DFT results

| formula | space group | system | theory | remark | result | expt. |
|---|---|---|---|---|---|---|
| rhombohedral GaLaO3 | - | substitutional Ag impurity at the Ga site (AgGa), sublattice concentration 1/8 | DFT-r2SCAN | - | ΔE_sub 6.30 eV | - |
| GaBaBO3F2 | P6_3/m, #176 | - | DFT-r2SCAN | - | a 4.894 angstrom; unit-cell parameter c 9.576 angstrom | a = 4.907, c = 9.62 Å (diffraction) |
| ThCr2Si2-type Rh2SrAs2 | - | (101) slab, 7.6 Å thick film | DFT-r2SCAN | - | E_vac − E_F 4.01 eV | - |
| RuYPO | P4/nmm, #129 | - | N12 | - | DOS within ~0.4 eV of E_F 0.290 states/eV per atom | - |
| zinc-blende GaN | - | neutral Ga vacancy (VGa), 32-atom host supercell | DFT-PBEsol | - | total spin magnetic moment of the cell 3 Bohr magnetons; largest single-site spin moment (m_max) 0.449 Bohr magnetons | - |
| ScY3O6 | R-3, #148 | substitutional Hf impurity at the Y site (HfY), sublattice concentration 1/12 | rMS-RPBEl | - | total spin magnetic moment of the cell 1 Bohr magnetons; largest single-site spin moment (m_max) 0.203 Bohr magnetons | - |
| Ag2La3 | Fmmm, #69 | - | r2SCAN+D3(BJ)-ATM | - | DOS within ~0.4 eV of E_F 1.079 states/eV per atom | - |
| InGaAs2 | R3 | neutral As vacancy (site 1 of 4), 32-atom cell, from the pure elements | DFT (LDA) | doubtful: it includes the strain energy of another functional's geometry | formation energy E_f 2.59 eV | - |
| Sn2S3Se | - | substitutional Sb impurity at the Se site (SbSe) in a sheet, sublattice concentration 1/6 | HISS | doubtful | valence band maximum below the vacuum level 6.82 eV | - |
| FeCo4Pt | - | (10-10) film, about 10 Å thick | DFT-r2SCAN | - | net magnetic moment μ 1.83 μB/atom | - |
| AlGaAs2 | Imm2, #44 | - | DFT-HSE06 | - | computed energy band gap 0.00 eV | - |
| ZnCuPdLa | R3m, #160 | neutral Zn vacancy (VZn), 32-atom host supercell | DFT-HSE06 | - | DOS within ~0.4 eV of E_F 0.470 states/eV per atom | - |